Calculated properties

monoclinic ordered AlP₀.₂₅As₀.₇₅ (space group Cm) by GFN1-xTB (tight binding) => GH 30.57 GPa, polycrystalline Young's modulus (Hill) 79.77 GPa, Poisson's ratio νH in the Hill approximation 0.305, empirical-model Hv 4.615 GPa, longitudinal wave velocity of the polycrystalline aggregate 5.575 km s⁻¹, transverse acoustic velocity vT in polycrystalline form 2.953 km s⁻¹
K2PdC2 (space group P-3m1) by PET-OMat-S+D3(BJ) (machine-learned potential) => GH 15.36 GPa, polycrystalline Young's modulus (Hill) 40.50 GPa, elastic tensor component C11 38.86 GPa, elastic tensor component C12 18.32 GPa, elastic tensor component C13 13.36 GPa, elastic tensor component C33 251.5 GPa
trigonal Cd₂CaPSb (space group P3m1) by MACE-MPA-0 (machine-learned potential) => GH 20.54 GPa, polycrystalline Young's modulus (Hill) 53.04 GPa, elastic tensor component C11 73.10 GPa, elastic tensor component C12 34.81 GPa, elastic tensor component C13 24.89 GPa, elastic tensor component C33 67.66 GPa
trigonal ordered CdSe₀.₇₅Te₀.₂₅ (space group P3m1) by DFT (r2SCAN) => GH 14.48 GPa, polycrystalline Young's modulus (Hill) 39.45 GPa, elastic tensor component C11 68.32 GPa, elastic tensor component C12 40.34 GPa, elastic tensor component C13 34.01 GPa
quartz-type GeO₂ by SevenNet-l3i5 (machine-learned potential) => GH 25.93 GPa, polycrystalline Young's modulus (Hill) 63.62 GPa, elastic tensor component C11 59.67 GPa, elastic tensor component C12 21.30 GPa, elastic tensor component C13 25.14 GPa, elastic tensor component C33 96.80 GPa; vs observed: C11 64 GPa (single crystal, Brillouin scattering), C12 22 GPa (single crystal, Brillouin scattering), C13 32 GPa (single crystal, Brillouin scattering), C33 118 GPa (single crystal, Brillouin scattering); GeO2 (amorphous, glass): Young's modulus 43.3 GPa; GeO2 (rutile structure, P42/mnm): shear modulus 150.8 GPa (298 K, isotropic average)
orthorhombic ZrBaTe₃ (space group Pnma) by PET-OMAD-S (machine-learned potential) => GH 20.27 GPa, polycrystalline Young's modulus (Hill) 51.46 GPa, Poisson's ratio νH in the Hill approximation 0.269, longitudinal wave velocity of the polycrystalline aggregate 3.188 km s⁻¹, transverse acoustic velocity vT in polycrystalline form 1.792 km s⁻¹, Debye characteristic temperature from elastic data 186.7 K
ilmenite-type MgGeO₃, same cell size and shape as MgTiO₃ by rigid-ion Morse (force field) => GH 69.39 GPa, polycrystalline Young's modulus (Hill) 177.4 GPa, elastic tensor component C11 299.2 GPa, elastic tensor component C12 107.0 GPa, elastic tensor component C13 45.17 GPa, elastic tensor component C33 232.0 GPa
cubic CsSnBr3 (space group Pm-3m) by vdW-DF-cx => GH 9.98 GPa, polycrystalline Young's modulus (Hill) 26.00 GPa, elastic tensor component C11 53.56 GPa, elastic tensor component C12 6.27 GPa, elastic tensor component C44 5.10 GPa
Mg2Hg2STe3 (space group Pmm2) by PET-OMat-S (machine-learned potential) => GH 13.79 GPa, polycrystalline Young's modulus (Hill) 36.71 GPa, Poisson's ratio νH in the Hill approximation 0.332, longitudinal wave velocity of the polycrystalline aggregate 3.156 km s⁻¹, transverse acoustic velocity vT in polycrystalline form 1.585 km s⁻¹, Debye characteristic temperature from elastic data 165.5 K
half-Heusler SnAuSc (space group F-43m) by DFT-PBEsol => GH 46.78 GPa, polycrystalline Young's modulus (Hill) 121.9 GPa, elastic tensor component C11 148.4 GPa, elastic tensor component C12 79.98 GPa, elastic tensor component C44 57.67 GPa, Poisson's ratio νH in the Hill approximation 0.302
tetragonal Pt₃PdSi₄ (space group I4mm) by MACE-MPA-0 (machine-learned potential) => GH 68.84 GPa, polycrystalline Young's modulus (Hill) 183.5 GPa, elastic tensor component C11 265.0 GPa, elastic tensor component C12 112.8 GPa, elastic tensor component C13 132.2 GPa, elastic tensor component C33 400.9 GPa
In2GaSb2As (space group Imm2) by DFT (r2SCAN) => GH 27.66 GPa, polycrystalline Young's modulus (Hill) 70.30 GPa, Poisson's ratio νH in the Hill approximation 0.271, empirical-model Hv 4.177 GPa, longitudinal wave velocity of the polycrystalline aggregate 3.963 km s⁻¹, transverse acoustic velocity vT in polycrystalline form 2.223 km s⁻¹